First-principles data

Li4O3 [R-3m] by DFT-r2SCAN => cell volume per atom 10 Å³ per atom
rhombohedral Bi4Te5 [No. 160] by HSE06+D3 => cell volume per atom 33 Å³ per atom
monoclinic Sr2VO4F [No. 15] by DFT-r2SCAN => cell volume per atom 16 Å³ per atom
orthorhombic Pt2Si3 [No. 62] by DFT-r2SCAN => cell volume per atom 16 Å³ per atom
rhombohedral K4HgP2 [No. 166] by r2SCAN+rVV10 => cell volume per atom 35 Å³ per atom; vs measured: volume 35.78 Å³/atom (diffraction)
monoclinic Hf3ZrCrFeAl6 [No. 6] by DFT-r2SCAN => cell volume per atom 17 Å³ per atom
MoO3 [P21/c] by r2SCAN+rVV10 => cell volume per atom 12 Å³ per atom; vs measured: MoO3 (Pnma): volume 12.69 Å³/atom (diffraction)
trigonal Na4Mn2Sc3RhO10 [No. 156] by DFT-r2SCAN => cell volume per atom 12 Å³ per atom